Calculated properties

We ran LAK on zinc-blende gallium arsenide in F-43m and found that its calculated smallest direct gap is 1.012 eV. Experiment gives it a band gap of 1.42 eV (cubic, direct).
We ran rev-vdW-DF2 on moschelite (HgI) in I4/mmm (+0.75% uniaxial strain along [100]) and found that its mean electron effective mass is 0.18 electron masses.
We ran PBE on chalcopyrite CuAlSe2 in I-42d and found that its density is 4.631 g/cm³, its mean distance to the nearest neighbour is 2.434 Å, its lattice constant a is 5.652 Å, its lattice constant c is 11.16 Å and its mean distance from the Al site to its 4 nearest neighbours is 2.430 Å. In the lab, it shows a density of 4.7 g/cm³ (chalcopyrite) and a = 5.606, c = 10.9 Å (powder).
When Al6N3PAs2 in Cm (-1.5% uniaxial strain along [001]) is calculated with PBEsol, the density of states within about 0.4 eV of the Fermi level is 0.032 states/eV per atom, the energy relative to the unstrained cell is 1.314 meV/atom and the uniaxial stress, positive in tension is -1.820 GPa.
We ran PBEsol on AlSb in F-43m (+1% biaxial strain in the (111) plane) (remark: doubtful) and found that its static dielectric constant is 13.5. As measured, unstrained AlSb (zincblende, F-43m) has a static permittivity of 11.
We ran PBE on K2HgTiTe4 in I-42m (-3% biaxial strain in the (001) plane) and found that its lattice constant a is 8.592 Å, its lattice constant c is 7.181 Å, its density is 5.244 g/cm³, its mean distance to the nearest neighbour is 2.915 Å, its shortest distance from K to its first shell of neighbours is 3.559 Å and its longest distance from K to its first shell of neighbours is 3.741 Å.
We ran SevenNet-l3i5 (machine-learned potential) on FeCo2Pt in Cm (+1.5% uniaxial strain along [001], other dimensions held) and found that its energy relative to the unstrained cell is 2.804 meV/atom and its uniaxial stress, positive in tension is 4.720 GPa.
We ran PBEsol on cubic PrO2 (at 4 GPa) and found that its net magnetic moment is 0.33 μB per atom.
When WMo2VSe8 in P-6m2 (+1% biaxial strain in the (0001) plane) is calculated with PBE+D3(BJ), the volume is 19.9 Å³ per atom.
When cubic BaFeO3 in Pm-3m is calculated with MACE-MPA-0 (machine-learned potential), the volume is 13.1 Å³ per atom. When BaFeO3 (R3m) is measured, the volume is 13.08 Å³/atom (293 K, diffraction).
When InGaZnO4 (IGZO) in R3m (+1.5% biaxial strain in the (0001) plane) is calculated with PBE+D4, the calculated smallest direct gap is 1.067 eV. Measurements on unstrained InGaZnO4 (R-3m) find a band gap of 3.5 eV (single crystal).
When Ti5Nb2N7 in C2/m (+2.25% biaxial strain in the (010) plane, other dimensions held) is calculated with PBE, the mean distance to the nearest neighbour is 2.152 Å, the shortest distance from N to its first shell of neighbours is 2.129 Å and the longest distance from N to its first shell of neighbours is 2.228 Å.
We ran PBEsol on Pb2RuGeO6 in I4/m and found that its volume is 11.8 Å³ per atom.
When NbW in P21/m is calculated with PBE, the volume is 16.9 Å³ per atom.
We ran LDA on Cs2SiF6 in Fm-3m and found that its calculated band gap is 7.46 eV.
When beta-strontium disilicide is calculated with r²SCAN, the bulk modulus is 58 GPa. In experiments on SrSi2 (SrSi2 type, P4332), the bulk modulus is 50.3 GPa.
When TiZr2N3 in P-3m1 is calculated with PBE+rVV10L, the volume is 11.2 Å³ per atom.
We ran rigid-ion Morse (force field) on SnSiO4 in I-4m2 and found that its elastic constant C44 is 10.83 GPa, its Poisson's ratio (Hill average) is 0.411, its longitudinal speed of sound in a polycrystal is 7.010 km/s, its transverse speed of sound in a polycrystal is 2.726 km/s and its elastic Debye temperature is 412.7 K.
We ran rev-vdW-DF2 on MgPbO2 in P4mm and found that its density is 6.087 g/cm³, its mean distance to the nearest neighbour is 2.146 Å, its lattice constant a is 3.996 Å, its lattice constant c is 13.50 Å and its mean distance from the Pb site to its 4 nearest neighbours is 2.336 Å.
We ran PBEsol on LiMgZnMn3O8 in R3m and found that its lattice constant a is 5.717 Å, its lattice constant c is 14.49 Å, its density is 4.729 g/cm³, its mean distance to the nearest neighbour is 1.915 Å, its shortest distance from Mg to its first shell of neighbours is 2.027 Å and its longest distance from Mg to its first shell of neighbours is 2.036 Å.
We ran PBEsol on InGaP2 in Cm (+0.5% biaxial strain in the (001) plane) and found that its longest distance from In to its first shell of neighbours is 2.568 Å and its strain normal to the (001) plane is -0.409 %.
We ran PBE+U on LiPdFeF6 in P-31c and found that its formation energy is -2.37 eV per atom.
When hcp cobalt is calculated with PBE, the net magnetic moment is 1.63 μB per atom. In the lab, it shows a saturation moment per atom of 1.72 μB (extrapolated to 0 K).
When SnPbO3 in Amm2 (-1.2% biaxial strain in the (001) plane) is calculated with LDA, the calculated smallest direct gap is 2.806 eV. As measured, unstrained SnPbO3 (Fd-3m) has a band gap of 2.8 eV (powder, UV-vis diffuse reflectance).